BaAuGa in P2<sub>1</sub>3 by DFT-PBEsol -> V/N 27 A^3/atom
NiAs-type CoSb by r²SCAN+rVV10 -> V/N 16 A^3/atom [lab value: volume 17.03 Å³/atom (diffraction)]
Ti<sub>2</sub>GeN in R-3m by DFT-PBEsol -> V/N 13 A^3/atom
Mo<sub>3</sub>Ti<sub>2</sub>S<sub>5</sub>Se<sub>5</sub> in Cm by r²SCAN+rVV10 -> V/N 20 A^3/atom
CsCuCdSe<sub>2</sub> in Cmme by DFT-PBEsol -> V/N 28 A^3/atom
Al<sub>2</sub>SiS in I-42d by MACE-MPA-0 (machine-learned potential) -> V/N 22 A^3/atom
YNbSe<sub>4</sub> in I4<sub>1</sub>/a by DFT (LDA) -> V/N 25 A^3/atom
Co4Pt5Zn in P4/mmm by DFT-PBEsol -> V/N 13 A^3/atom